Simulation summary

crystal & space group & system & functional & result & experimental value \\
\hline
Ca2HfTi3Ir4 & C222 & - & DFT (PBEsol) & DOS near E$_{F}$ (about ±0.2 eV) 0.772 states/eV per atom & - \\
CsGeBiBr6 & P312 & - & HISS & incompressibility 11 GPa & - \\
vanadyl phosphate (VPO$_{5}$) & P4/nmm & input structure in space group P4/n & DFT (PBEsol) & cell volume per atom 12.0 A^3/atom & VPO5 (Pnma): volume 11.87 Å³/atom (diffraction) \\
Cd$_{3}$S$_{2}$Te & Cm & (001)-plane biaxial strain: +1.5% & DFT (r2SCAN) & m$_{h}$* (harmonic average over directions) 0.293 m0; ΔE vs. the undeformed cell 3.063 meV atom⁻¹; ⟨σ$_{∥}$⟩ (tension positive) 1.283 GPa & - \\